DFT results

[r2SCAN+rVV10] hexagonal Mo5N6 (#182): volume per atom = 10.3 Å3/atom
[r2SCAN] trigonal TmPtScO5 (#156): volume per atom = 11.9 Å3/atom
[r2SCAN] BaSc2Sn3 (Pmma): volume per atom = 30.1 Å3/atom
[r2SCAN+U] monoclinic BaLaYMnO6 (#4): volume per atom = 13.5 Å3/atom
[r2SCAN+U+rVV10] monoclinic Ga2SnVO4 (#11): volume per atom = 13.3 Å3/atom
[r2SCAN] orthorhombic BiRh2IrO6 (#65): volume per atom = 11.8 Å3/atom
[r2SCAN] tetragonal HfAl2Ge (#139), treated as non-magnetic: volume per atom = 16.9 Å3/atom
[r2SCAN] Pa2CrSi2 (C2/c): volume per atom = 19.6 Å3/atom
[r2SCAN+rVV10] monoclinic CuTaF8 (#11): volume per atom = 14.2 Å3/atom
[r2SCAN] La2MgGeO6 (Fdd2): volume per atom = 11.8 Å3/atom
[r2SCAN] monoclinic KTc4O8 (#12), treated as non-magnetic: volume per atom = 11.4 Å3/atom
[r2SCAN] hexagonal CuFeSc2O5 (#187): volume per atom = 11.9 Å3/atom
[r2SCAN+rVV10] triclinic CsGa3Te8Cl12 (#1): volume per atom = 32.4 Å3/atom
[r2SCAN] monoclinic Li2Tc4O9 (#15): volume per atom = 10.2 Å3/atom
[r2SCAN+rVV10] orthorhombic manganese diselenide (#58): volume per atom = 21.9 Å3/atom; vs experiment: MnSe2 (Pa-3): volume = 22.02 Å³/atom (diffraction)
[r2SCAN] orthorhombic Ba2ZnBi2 (#59), treated as non-magnetic: volume per atom = 38.5 Å3/atom; vs experiment: Ba2ZnBi2 (Ibam): volume = 36.96 Å³/atom (200 K, diffraction)
[r2SCAN] hexagonal Cu3TaO4 (#189): volume per atom = 12.6 Å3/atom
[r2SCAN] tetragonal Sr8Co3Ga4CrAs4O12 (#111): volume per atom = 15.2 Å3/atom
[r2SCAN] NbCrPt5 (Amm2): volume per atom = 15.2 Å3/atom
[r2SCAN] rhombohedral Ni8Ga7Ge (#146): volume per atom = 12.2 Å3/atom
[r2SCAN+rVV10] triclinic IrTa2O7 (#1): volume per atom = 11.5 Å3/atom
[r2SCAN+U] triclinic LaNi2NO5 (#2): volume per atom = 12.6 Å3/atom
[r2SCAN+rVV10] triclinic MnWSiS6 (#2): volume per atom = 21.9 Å3/atom
[r2SCAN+rVV10] YCu5S4 (Pnma): volume per atom = 16.7 Å3/atom